PBEsol run on SnTiZrPb3O9 (Cm) finished: electron effective mass = 0.36 m_e
PBEsol run on BaHfSb2O8 (C2/m) finished: electron effective mass = 0.45 m_e
HSE06 run on MgCdZn4Te6 (P3m1) finished: electron effective mass = 0.12 m_e
r2SCAN run on Al2Sc2YN5 (C2/m), +1% biaxial strain parallel to (001) finished: electron effective mass = 0.42 m_e
PBEsol run on TiAl2SrO6 (R32), cell parameters taken from SrAl2ZrO6 finished: electron effective mass = 1.39 m_e
PBEsol+D3(BJ) run on α-mercury sulfide finished: electron effective mass = 0.75 m_e [expt.: HgS (zinc blende, F-43m): electron mass = 0.05 m_e]
r2SCAN run on CsIBr (C2/m), C2/m-ordered, unlike-pair fraction 100% (remark: doubtful) finished: electron effective mass = 5.00 m_e
r2SCAN+rVV10 run on C26H10N4O4 (P-1) (remark: doubtful) finished: electron effective mass = 1.04 m_e
PBEsol run on ordered Sn1.5Si1.5N4 (C2), uniaxial [001] strain of +1% finished: electron effective mass = 0.25 m_e
PBEsol run on Pb2BaCs2Te4 (C2/m), +1.2% [001]/[010] shear strain finished: electron effective mass = 0.25 m_e
HLE17 run on Sn2CaBa3O8 (P-3m1) finished: electron effective mass = 0.53 m_e
r2SCAN+D3(BJ) run on C4H21NO6 (P21/m), at 0.5 gigapascals finished: electron effective mass = 0.86 m_e
LDA run on ZnMg2BN3 (P63/mmc) finished: electron effective mass = 0.25 m_e
r2SCAN run on ZnMg4SSe4 (P1), uniaxial [001] strain of -2% finished: electron effective mass = 0.21 m_e
LDA run on C4H5N3O5 (P-1) (remark: doubtful) finished: electron effective mass = 4.95 m_e
r2SCAN+rVV10 run on Si2H2Cl4 (P21/c), +0.5% uniaxial strain along [001] (remark: doubtful) finished: electron effective mass = 1.84 m_e
mBJ run on pyrochlore Pt2Lu2O7, -2.4% biaxial strain parallel to (111) finished: electron effective mass = 1.30 m_e
revTPSS run on InTlF6 (R-3) finished: electron effective mass = 0.52 m_e
mBEEF run on Y2SrH8 (P4/mmm) finished: electron effective mass = 0.63 m_e
r2SCAN run on Li2MoO4 (Fd-3m) finished: electron effective mass = 2.34 m_e
rVV10 run on C4H8N2O2Se (P-1), -0.5% biaxial strain parallel to (010) (remark: doubtful) finished: electron effective mass = 3.58 m_e
PBEsol run on CaRbCO3F (P-6m2) finished: electron effective mass = 0.56 m_e
r2SCAN+D3(BJ) run on BiCuSeTe (R-3m) finished: electron effective mass = 0.12 m_e
PBEsol run on Ta2O5 (Pbam), +2% uniaxial strain along [100] finished: electron effective mass = 0.69 m_e
HSE06 run on NaNbSe2 (P-6m2) finished: electron effective mass = 0.48 m_e
r2SCAN run on AgScCa2S4 (P2/m), uniaxially strained by +2.4% along [100], zero transverse strain (remark: doubtful) finished: electron effective mass = 0.62 m_e
r2SCAN run on GeSi13 (Cm), uniaxial [010] strain of +1.6% finished: electron effective mass = 0.27 m_e
HSE06 run on Bi2O2Se (I4/mmm), -2.4% uniaxial strain along [100] finished: electron effective mass = 0.19 m_e [expt.: unstrained Bi2O2Se (body-centred tetragonal, I4/mmm): electron mass = 0.14 m_e (single crystal, in the basal plane, 10 K, ARPES)]
PBEsol run on Pb3O4 (Pbam), +1% uniaxial strain along [100], other dimensions held finished: electron effective mass = 0.55 m_e
HSE06 run on C10H14O4Pt (P-1), under biaxial strain of +1% in the (001) plane, other dimensions fixed finished: electron effective mass = 2.71 m_e
TASK run on BiInSe2 (R3m) finished: electron effective mass = 0.27 m_e
TASK run on InMnAsSe (R3m) (remark: not the ground state) finished: electron effective mass = 0.08 m_e